Simulation summary

With WC, we obtain for Ag5Ti3 [Amm2] a net spin moment of 0.30 Bohr magnetons per atom.
With PBEsol, we obtain for SnInAg8Au2 [Cm] a crystal density of 11.70 g/cm3, a mean distance to the closest neighbouring atom of 2.856 angstrom, a cell angle beta (conventional cell) of 101.5 °, a mean separation ⟨d⟩ between tin and its 12 closest neighbors of 2.941 angstrom and a mean separation ⟨d⟩ between indium and its 12 closest neighbors of 2.936 angstrom.
Calculations on Ti3IrCuIn3 [P-6] with PBEsol yield a B_0 of 124 GPa.
Calculations on GaAl4PAs4 [R3m] with HSE12 yield a cell volume per atom of 22.3 Å^3/atom.
With PBEsol, we obtain for Ge3SeTe2 [Immm] a cell volume per atom of 24.3 Å^3/atom.
With r2SCAN+D3(BJ)-ATM, we obtain for PdCs2Te2 [Immm] a static ε_r of 9.4.
Calculations on Al3GaInAs5 [Imm2] with PBEsol yield a lowest zone-center optical phonon frequency (negative if imaginary) of 49.75 1/cm.
With PET-MAD-S 1.6+D3(BJ) (machine-learned potential), we obtain for α-copper indium diselenide a cell volume per atom of 24.2 Å^3/atom. In experiments on it, the volume is 24.29 Å³/atom (diffraction).